When Mn3Co3Sn2 (space group Amm2) (-3% biaxial strain in the (001) plane) is calculated with PBEsol, the density of states within about 0.2 eV of the Fermi level is 1.234 states/eV per atom, the spin polarisation near the Fermi level is -32.59 % and the largest spin moment on one atom is 2.188 μB. When Pd3Cu3Sn2 (space group Pmm2) is calculated with PBE, the density of states within about 0.2 eV of the Fermi level is 0.382 states/eV per atom. We ran rev-vdW-DF2 on InBN2 (space group R32) (at 4 GPa) and found that its lattice constant a is 5.097 Å, its lattice constant c is 19.25 Å, its density is 5.302 g/cm³, its mean distance to the nearest neighbour is 1.621 Å, its shortest distance from N to its first shell of neighbours is 1.413 Å and its longest distance from N to its first shell of neighbours is 1.536 Å. We ran MACE-MPA-0 (machine-learned potential) on Ta2AlCN2 (space group Pm) and found that its lowest optical phonon at the zone centre (negative if imaginary) is 66.67 cm⁻¹. We ran PBEsol on TiSiO4 (space group P2) and found that its formation energy is -2.90 eV/atom. We ran PBEsol on Mg2HgIn2Pb (space group Pm) (-2% biaxial strain in the (010) plane) and found that its lattice constant a is 6.445 Å, its lattice constant b is 4.563 Å, its lattice constant c is 9.609 Å, its density is 8.066 g/cm³, its mean distance to the nearest neighbour is 3.051 Å and its shortest distance from In to its first shell of neighbours is 3.074 Å. We ran HSE06 on CaVAsO6 (space group Cm) (-0.5% biaxial strain in the (001) plane) and found that its calculated smallest direct gap is 3.925 eV. We ran rev-vdW-DF2 on ordered Mg0.75Cd0.25O (space group Pm-3m) and found that its volume is 10.7 Å³/atom. We ran r2SCAN on h-boron nitride (-1% uniaxial strain along [11-20]) (remark: doubtful) and found that its hole mass (harmonic mean over directions) is 0.980 m_e. When bismuth tellurium chloride (BiTeCl) (space group P63mc) (+0.75% uniaxial strain along [0001]) is calculated with rVV10, the volume is 33.7 Å³/atom. We ran PET-OMAD-S (machine-learned potential) on Sc2In2AlN5 (space group R3m) and found that its formation energy is -0.98 eV/atom. When aluminium nitride (AlN) (space group F-43m) (on the lattice of GaN) is calculated with PBE, the bulk modulus is 127 GPa. In the lab, unstrained AlN (wurtzite, P63mc) shows a bulk modulus of 209.5 GPa (derived from measured elastic constants). We ran PBE+U on Mn2GaAlO5 (space group P63/mmc) and found that its lattice constant a is 3.232 Å and its lattice constant c is 23.38 Å. We ran PET-MAD-S 1.6+D3(BJ) (machine-learned potential) on willemite-II trisilicon tetranitride and found that its volume is 9.5 Å³/atom. When Si3N4 (P63/m) is measured, the volume is 10.40 Å³/atom (295 K, diffraction). We ran PBEsol on BAl3N4 (space group C2/m) and found that its electron effective mass is 0.95 m_e. When Zr2Mo2InTe8 (space group Imm2) (+0.5% biaxial strain in the (001) plane) is calculated with PBE, the calculated band gap is 0.00 eV. We ran PBE+D3 on Ga3As2Sb (space group I-4m2) and found that its elastic constant C44 is 44.79 GPa, its Poisson's ratio (Hill average) is 0.243, its Vickers hardness (empirical estimate) is 5.403 GPa, its longitudinal speed of sound in a polycrystal is 4.510 km/s, its transverse speed of sound in a polycrystal is 2.626 km/s and its elastic Debye temperature is 294.1 K. When YNi2P2 (space group I4/mmm) is calculated with PBE, the density of states within about 0.2 eV of the Fermi level is 0.316 states/eV per atom, the Drude plasma energy (mean over directions) is 4.089 eV, the Drude plasma energy (in the basal plane) is 3.903 eV, the Drude plasma energy (along c) is 4.437 eV, the resistivity times mean free path, ρλ (mean over directions) is 15.54 10⁻¹⁶ Ω m² and the resistivity times mean free path, ρλ (in the basal plane) is 17.35 10⁻¹⁶ Ω m². When ordered Ga0.5Al0.5Sb (space group P3m1) is calculated with MACE-MPA-0 (machine-learned potential), the volume is 29.9 Å³/atom. We ran PBE+D3 on zincblende aluminum monophosphide (+1.5% shear strain between [110] and [001]) (remark: doubtful) and found that its electron effective mass is 0.32 m_e. When a sheet of SnSSe is calculated with PBE (remark: doubtful), the ionization potential is 6.07 eV. When marcasite-type ruthenium diarsenide (+3% biaxial strain in the (001) plane) is calculated with r2SCAN, the hole mass (harmonic mean over directions) is 1.023 m_e, the energy relative to the unstrained cell is 36.66 meV/atom and the mean in-plane stress, positive in tension is 10.91 GPa. When Fe3PtNi4 (space group P4/mmm) (+1% uniaxial strain along [001], other dimensions held) is calculated with MACE-MPA-0 (machine-learned potential), the energy relative to the unstrained cell is 1.191 meV/atom and the uniaxial stress, positive in tension is 3.171 GPa. We ran MACE-MPA-0 (machine-learned potential) on ScCd4 (space group I4/m) (-2% uniaxial strain along [001]) and found that its energy relative to the unstrained cell is 1.020 meV/atom and its uniaxial stress, positive in tension is -0.700 GPa. When Mg6CdZnSe8 (space group Cmmm) (-1% biaxial strain in the (100) plane) is calculated with LDA, the energy relative to the unstrained cell is 2.001 meV/atom and the mean in-plane stress, positive in tension is -1.551 GPa. We ran WC on ordered AlP0.5Sb0.5 (space group R3m) (-1% uniaxial strain along [0001]) and found that its electron effective mass is 0.14 m_e. We ran PBE on Sr2ZrNbO6 (space group P4/mmm) (remark: doubtful: it includes the strain energy of another functional's geometry) and found that its formation energy is -3.01 eV/atom. We ran PBE on Mg3Ir (space group P63/mmc) (remark: without LO-TO splitting) and found that its highest zone-center phonon is 366 cm-1. We ran PBE+D3 on GeSSe (space group P3m1) (+1% uniaxial strain along [1-100], other dimensions held) (remark: without LO-TO splitting) and found that its highest zone-center phonon is 346 cm-1. When CrB4 (space group Pnnm) is calculated with PBEsol, the formation energy is -0.35 eV/atom. When CaPbCrNbO6 (space group F-43m) (on the lattice of SrPbCrNbO6) is calculated with PBE, the magnetic moment is 0.30 μB/atom. When Pb2HfSnO6 (space group C2/m) is calculated with LDA, the bulk modulus is 179 GPa.